Simulation summary

We ran SevenNet-l3i5 (machine-learned potential) on Na₂Au [I4/mcm, No. 140] and found that its cell volume per atom is 26.1 Å³ per atom. Measurements on it find a volume of 25.31 Å³/atom (diffraction). We ran DFT-PBE on NiAuSn₂ [P3̄m1, No. 164] and found that its cell volume per atom is 20.2 Å³ per atom. When Zn₂PI [P3m1, No. 156] is calculated with DFT (LDA), the cell volume per atom is 24.4 Å³ per atom. We ran SevenNet-0 (machine-learned potential) on Sn2SiGeO8 [Pmmm] and found that its cell volume per atom is 10.8 Å³ per atom. We ran DFT-PBE on CuAlHf2O6 [R3] and found that its cell volume per atom is 11.3 Å³ per atom. When HfMoC [P3m1, No. 156] is calculated with MACE-MPA-0 (machine-learned potential), the cell volume per atom is 13.7 Å³ per atom. We ran DFT-r2SCAN on Y₆Sc₄InGaN₁₂ [C2/m, No. 12] and found that its cell volume per atom is 13.2 Å³ per atom. We ran DFT-PBE on TiSiC₂ [P3m1, No. 156] and found that its cell volume per atom is 11.8 Å³ per atom.